* rutile TiO2 in P42/mnm, (110) surface, 12.9 Å film: rVV10 electron affinity (EA) 5.41 eV; vs experiment: TiO2 (rutile, P42/mnm): electron affinity 3.9 eV (approximate)
* rhombohedral ZnSiO₃ in R3c: PBEsol B0 249 GPa; vs experiment: ZnSiO3 (ilmenite): bulk modulus 216 GPa (K' assumed 4, static compression XRD)
* monoclinic Mn₂AlAs in P2₁, (100) slab, 4.7 Å thick film: r²SCAN work function Φ 4.22 eV
* corundum-type In₂O₃: PBEsol volume per atom 12.8 Å3/atom; vs experiment: volume 12.61 Å³/atom (diffraction)
* Ni3S2 in R32, (0001) surface, 9.3 Å film: PBEsol γ_surf 1.55 J m-2
* triclinic MoAl₅ in P1̄, Zn incorporated on the Al sublattice (Zn_{Al}) (next to 9 Al and 3 Mo), 1 out of 30: LDA (remark: doubtful: it includes the strain energy of another functional's geometry) substitutional energy 0.16 eV
* hexagonal TaMoTe₄ in P6̄m2, neutral Te vacancy defect (v_{Te}) (next to 3 Mo), 24-atom supercell, elemental reference states: PBE (remark: doubtful: it includes the strain energy of another functional's geometry) formation energy 2.77 eV
* trigonal ordered K₁.₅Na₀.₅TeO₃ in P3̄: r²SCAN formation energy per atom -1.66 eV atom⁻¹
* Rb4PdPtC4 in C2/m, (010) surface, 10.7 Å film: PBEsol E_vac − E_VBM 2.25 eV
* hexagonal HfWN₂ in P6̄: MS2 volume per atom 11.4 Å3/atom
* orthorhombic NiSi in Pmmn, (110) slab, 4.4 Å thick film: r²SCAN (remark: doubtful: it includes the strain energy of another functional's geometry) γ_surf 1.07 J m-2
* trigonal YAgSe₂ in P3m1, (112̄0) slab, 8.3 Å thick film: PET-OMAD-S+D3(BJ) (machine-learned potential) γ_surf 0.83 J m-2
* Sr2FeO3Cl in P4/nmm, (100) surface, 3.9 Å film: HSEsol (remark: not the ground state) net magnetization 0.71 μB/atom
* orthorhombic PtSi, (100) slab, 11.3 Å thick film: LDA mean density of states in a window of roughly ±0.2 eV centred on EF 0.285 states/eV per atom
* trigonal Pb₃C₂Ge in P3m1, (112̄0) slab, 4.0 Å thick film: LDA (remark: doubtful: it includes the strain energy of another functional's geometry) γ_surf 0.69 J m-2
* Sr2Sc2CAs2 in P-6m2, neutral Sc vacancy (6-fold site), 28-atom cell, from the pure elements: LDA (remark: doubtful: it includes the strain energy of another functional's geometry) formation energy 4.45 eV
* monoclinic ordered InP₀.₅As₀.₅ in Pm: PBE+D3(BJ) calculated energy separation between the highest filled and lowest empty states 0.126 eV
* cubic AuPdZn₂ in Fm3̄m: PET-OMat-S (machine-learned potential) formation energy per atom -0.39 eV atom⁻¹
* orthorhombic FePtPdNi in Pmmm: r²SCAN mean density of states in a window of roughly ±0.4 eV centred on EF 0.660 states/eV per atom, spin polarization near the Fermi level -59.78 %, largest single-site spin moment (m_max) 3.402 μB
* rhombohedral ordered In₀.₅Ga₀.₅Te in R3̄m, Cd incorporated on the In sublattice (Cd_{In}), 1 out of 7: r²SCAN mean density of states in a window of roughly ±0.4 eV centred on EF 0.386 states/eV per atom
* L10 FePd in P4/mmm, (110) surface, 7.7 Å film: MACE-MPA-0 (machine-learned potential) γ_surf 1.72 J m-2
* orthorhombic SiC in Pmma, P incorporated on the Si sublattice (P_{Si}) (next to 4 C), 1 out of 16: PBEsol mean density of states in a window of roughly ±0.4 eV centred on EF 0.204 states/eV per atom
* cubic TaFe₃ in Fm3̄m: PBEsol mixing energy relative to Ta and Fe in the Im3̄m structure -129.5 meV/atom, VRH Poisson's ratio 0.328, longitudinal sound velocity vl (polycrystalline) 5.578 km s⁻¹, speed of sound (shear waves, polycrystal) 2.820 km s⁻¹, Debye temperature from elastic constants 407.7 K
* monoclinic PtCu₃ in P2/m: MACE-MPA-0 (machine-learned potential) volume per atom 13.0 Å3/atom